compound, space group, system, observed, functional, remark, result
orthorhombic distrontium cuprate, Immm, "substitutional bismuth on the strontium site (Bi_Sr), substitution level 1/10", -, HSE, doubtful: it includes the strain energy of another functional's geometry, substitution energy 4.2 eV
Hf3Zr2TiGe3, Amm2, -, -, r²SCAN, -, formation energy -0.7 eV per atom
InBr2, Pnna, "(001) surface, 5.2 Å film", -, MS1, -, electron affinity 3.4 eV
tetragonal CrZr2HfN4, I-4m2, "neutral vacancy on the hafnium sublattice (V_Hf), periodic cell with 32 atoms", -, v2-sregTM, doubtful, net spin moment of the cell 11.1 μB
monoclinic AgBaSbSe3, P21/m, -, -, r²SCAN, -, lattice constant a 8.661 Å; lattice constant b 4.290 Å; lattice constant c 9.531 Å
triclinic SiSTe, P-1, "substitutional lead on the silicon site (Pb_Si), substitution level 1/12", -, PET-OMat-S (machine-learned potential), doubtful: it includes the strain energy of another functional's geometry, substitution energy 1.0 eV
tetragonal boron phosphide, P42/mnm, -, BP (F-43m): volume 11.77 Å³/atom (diffraction), r²SCAN, -, volume 12 Å³ per atom
rhombohedral NiPt2Si4, R-3m, -, -, HSE, -, density of states within about 0.4 eV of the Fermi level 0.270 states/eV per atom